First-principles data

Task: estimate the PBE+D2 result for rock-salt LiCl (Fm-3m) (+2.4% biaxial strain in the (110) plane, other dimensions held).
Answer: average electronic part of the relative permittivity 2.954 and directionally averaged long-wavelength refractive index 1.719
When unstrained LiCl (Fm-3m) is measured, the refractive index is 1.662 (at 589.3 nm, immersion method). When unstrained LiCl (NaCl structure, Fm-3m) is measured, the electronic permittivity is 2.75 (290 K).

Q: What does PBEsol+U give for cubic perovskite KCdF3?
A: The volume is 17 Å3/atom.
When KCdF3 (Pnma) is measured, the volume is 16.13 Å³/atom (diffraction).

Task: estimate the DFT (PBE) result for GaInN2 (R-3m).
Answer: wavenumber of the lowest-lying optical phonon at the Brillouin zone centre (negative if imaginary) 118.3 cm⁻¹

Q: What does DFT-LDA give for Ga2SeS (P-3m1, no. 164)?
A: The computed band gap is 1.0 eV.

Task: estimate the DFT (PBEsol) result for CoNiAl (P3m1) (-1.5% biaxial strain in the (10-10) plane).
Answer: density of electronic states g(E) within roughly 0.2 eV on either side of the Fermi level 1.073 states/eV per atom, average electron speed at the Fermi level 2.150 10⁵ m/s, DOS spin polarization near E_F -34.27 %, largest local spin magnetic moment μ_spin 0.913 μ_B and average in-plane normal stress (+ tensile, − compressive) -4.473 GPa

Q: What does DFT (PBEsol) give for SnGe3Se4 (R3m, no. 160)?
A: The total energy with respect to the Cm-ordered phase is 11.81 meV/atom.

Task: estimate the SevenNet-0 (machine-learned potential) result for Ba2ZrSnO6 (P4/mmm, no. 123).
Answer: modulus of rigidity (Hill average) 84.94 GPa, Young's modulus (Voigt–Reuss–Hill average) 213.5 GPa, C11 259.5 GPa, C12 96.32 GPa, C13 85.57 GPa and C33 261.8 GPa

Task: estimate the PBE+U result for CdMnSiO5 (C2/c).
Answer: formation energy from the elements -2.2 eV per atom

Q: What does PET-OMAD-S (machine-learned potential) give for FeSbAs (Pmn2_1, no. 31) (+1% biaxial strain in the (001) plane) (remark: without LO-TO splitting)?
A: The highest Γ-point phonon frequency is 299 cm⁻¹.

Q: What does optB88-vdW give for Li4TaBiNb2O12 (R3, no. 146) (+1.5% uniaxial strain along [0001]) (remark: doubtful: it includes the strain energy of another functional's geometry)?
A: The strain energy per atom is -0.289 meV/atom.

Task: estimate the PET-OMat-S (machine-learned potential) result for HfCo6Ge6 (P6/mmm, no. 191) (-2% uniaxial strain along [11-20]).
Answer: volume 13 Å3/atom

Q: What does HSE06 hybrid DFT give for Mg2SnSiN4 (I-4, no. 82)?
A: The computed band gap is 3.4 eV.

Task: estimate the PET-OMat-S (machine-learned potential) result for TaRuRhCo (Pmmm) (-3% uniaxial strain along [010]).
Answer: strain energy per atom 8.472 meV/atom and σ_uniaxial (tensile > 0) -6.347 GPa

Task: estimate the SCAN result for CrO (P42/mmc) (-1.6% biaxial strain in the (001) plane) (remark: doubtful).
Answer: hole conductivity effective mass (directional harmonic mean) 2.346 m_e

Task: estimate the HSE06@PBE result for CdGeO3 (R-3c, no. 167) (-1% biaxial strain in the (0001) plane).
Answer: computed band gap 2.8 eV

Q: What does PET-OMat-S+D3(BJ) (machine-learned potential) give for jadeite (NaAlSi2O6) (C2/c) (+1.5% biaxial strain in the (001) plane)?
A: The volume is 10 Å3/atom.
When unstrained NaAlSi2O6 (C2/c) is measured, the volume is 10.02 Å³/atom (2 K, diffraction).

Q: What does DFT (PBEsol) give for LuYAl2O6 (R32, no. 155)?
A: The volume is 10 Å3/atom.

Task: estimate the DFT (PBEsol) result for In2PSb (R3m).
Answer: lattice parameter a 4.377 Å, c 21.57 Å, mass per unit volume 5.321 g cm⁻³ and average nearest-neighbor distance ⟨d_NN⟩ 2.619 Å

Q: What does DFT (PBEsol) give for a sheet of IrO2 (+0.5% biaxial strain in its plane) (remark: without LO-TO splitting)?
A: The highest Γ-point phonon frequency is 555 cm⁻¹.

Task: estimate the DFT (PBEsol) result for KLaTi2O6 (Amm2, no. 38) (on the lattice of KLaZr2O6).
Answer: average nearest-neighbor distance ⟨d_NN⟩ 2.038 Å and mean bond length between the Ti site and its 6 nearest neighbours 2.087 Å

Task: estimate the DFT (PBE) result for LiNO3 (R-3c, no. 167).
Answer: volume 10 Å3/atom

Task: estimate the GW (G0W0@PBEsol) result for CdSnO3 (R32, no. 155) (+2.25% uniaxial strain along [1-100]).
Answer: computed band gap 1.3 eV
In the lab, unstrained CdSnO3 (Pnma) shows a band gap of 3.0 eV (powder).

Q: What does DFT-LDA give for Ba2ZrTiO6 (P4mm, no. 99) (+2% uniaxial strain along [100], other dimensions held)?
A: The average nearest-neighbor distance ⟨d_NN⟩ is 2.125 Å, the smallest first-neighbour distance of titanium is 1.798 Å and the maximum first-shell bond length around titanium is 1.972 Å.

Q: What does TASK give for MnPS3 (C2/m) (+2.4% biaxial strain in the (001) plane, other dimensions held)?
A: The magnetic moment is 0.0 μ_B/atom.